Benchmark for wollastonite-2M (CaSiO3)

Volume. Calculations give 13.09 Å³/atom with r2SCAN0 and 13.25 Å³/atom with r2SCAN. In the lab it is 13.24 Å³/atom (diffraction), 13.15 Å³/atom (diffraction), 13.25 Å³/atom (diffraction) and 13.22 Å³/atom (diffraction).

Density. Calculations give 2.91 g/cm³ with r2SCAN and 2.95 g/cm³ with r2SCAN0. Measurements give 2.9 g/cm³ (wollastonite 2M, X-ray density), 2.915 g/cm³ (parawollastonite, 298 K), 2.905 g/cm³ and 2.91 g/cm³ (parawollastonite).